- GaCuS₂ in P3m1: PET-OMAD-S (machine-learned potential) volume 17 Å³ per atom; vs experiment: GaCuS2 (I-42d): volume = 18.72 Å³/atom (diffraction)
- MoAg in R3̄m: r2SCAN+rVV10 density of states within about 0.2 eV of the Fermi level 0.717 states/eV per atom, mean Fermi velocity 6.312 10⁵ m/s
- ZrNbTi₂Si₄ in Pmm2: PET-OMat-S (machine-learned potential) (remark: without LO-TO splitting) highest zone-center phonon 387 cm⁻¹
- ScFeGe in P6̄2m: DFT (PBE) magnetic moment 0.6 μB per atom
- Sr2CaMoO6 in Fm-3m: DFT (PBEsol) lowest optical phonon at the zone centre (negative if imaginary) -184.0 cm⁻¹
- Ga₂AlAs₃ in P3m1: DFT (PBEsol) density 4.764 g/cm³, mean distance to the nearest neighbour 2.451 Å, lattice constant a 4.007 Å, lattice constant c 9.806 Å, mean distance from the Ga site to its 4 nearest neighbours 2.453 Å
- rubidium tetrachloroplatinate (Rb₂PtCl₄) in P4/mmm, on the lattice of Cs2PtCl4: HSE06@PBE calculated smallest direct gap 3.607 eV
- ScAlN₂ in C2/m: DFT (PBEsol) (remark: without LO-TO splitting) highest zone-center phonon 760 cm⁻¹
- RuCoNi₂ in Cc, -2.4% uniaxial strain along [100]: r2SCAN meta-GGA density of states within about 0.2 eV of the Fermi level 1.059 states/eV per atom, spin polarisation near the Fermi level -39.79 %, largest spin moment on one atom 1.970 μB
- vanadium disulfide (VS₂) in Pa3̄: PBE+D3(BJ) volume 16 Å³ per atom
- Cs₂K₃LiO₂Te in P4̄m2: DFT (PBEsol) formation energy -1.1 eV per atom
- Fe₂AsI, isolated sheet, +0.5% uniaxial strain in its plane, at right angles to a shortest lattice vector: HSE06 hybrid DFT largest spin moment on one atom 3.221 μB
- monoclinic zinc tungstate, -2% biaxial strain in the (100) plane: PBE0@PBE calculated band gap 5.4 eV
- Lu₂YSc₃O₉ in P3m1, -1.5% biaxial strain in the (0001) plane: DFT (PBEsol) volume 12 Å³ per atom
- rhombohedral germanium telluride, -2.4% biaxial strain in the (0001) plane: DFT (PBEsol) (remark: without LO-TO splitting) highest zone-center phonon 133 cm⁻¹; vs experiment: unstrained GeTe (rhombohedral, R3m): highest zone-centre phonon = 123 cm⁻¹ (A1 mode, Raman)
- Fe₄Co in Fmmm, +3% uniaxial strain along [100]: RPBE density of states within about 0.2 eV of the Fermi level 0.763 states/eV per atom, spin polarisation near the Fermi level 2.56 %, largest spin moment on one atom 2.467 μB